Computed values

[Meep, on r2SCAN] FeMoN2 (P63/mmc): image contrast of the mask's dense lines = 97.6 %, best focus (BF) difference between two pitches on the photomask = 5.8 nm
[r²SCAN] Be7SiN6 (P-4m2): magnetization M = 0.00 Bohr magnetons per atom
[r²SCAN] Li2CaAl (Fm-3m): formation energy = -0.13 eV/atom
[r2SCAN+rVV10 with the gap of HSE06, with independent particles] RhAsSe (Pca2_1): film extinction coefficient at 365 nm = 3.09, thin-film refractive index (n) at λ = 365 nm = 3.94
[r2SCAN+rVV10] ZrN (P63/mmc): formation energy = -1.98 eV/atom; vs observed: ZrN (cubic, Fm-3m): formation enthalpy = -366 kJ/mol
[r²SCAN] chalcopyrite ZnGeAs2 (I-42d): mean atomic volume = 22.6 Å^3/atom; vs observed: volume = 22.40 Å³/atom (diffraction)
[r²SCAN] (2-1-12)-oriented SnTi2Al2Si2O13 surface (P312): surface formation energy = 1.49 J m⁻²
[r2SCAN+U+rVV10] sodium hexachlorotitanate (P-3m1): density = 2.38 g/cm^3, energy relative to the most stable decomposition products = 35 meV/atom
[r²SCAN] GeNb3O3Br8F (P1): formation energy = -1.61 eV/atom
[r²SCAN] FeMn8Ge7N16 (P-4): modulus of rigidity = 71 GPa, elastic modulus = 187 GPa
[HSE] TiGe3O8 (Cmmm): mean atomic volume = 9.6 Å^3/atom
[Boltzmann equation in r2SCAN] calcium metaborate (Pbcn), temperature: 300: isotropic average of the lattice thermal conductivity tensor at 300 K (Boltzmann transport, r2SCAN meta-GGA) = 4.26 W/(m·K), r2SCAN phonon thermal conductivity κ_ph in the direction of poorest heat conduction at 300 K = 2.06 W/(m·K), lattice thermal conductivity anisotropy κ_max/κ_min at 300 K (r2SCAN) = 4, r2SCAN average phonon linewidth-to-frequency ratio at 300 K = 4.0 %, coherence fraction κ_C/(κ_P + κ_C) at 300 K from r2SCAN BTE calculations = 11.14 %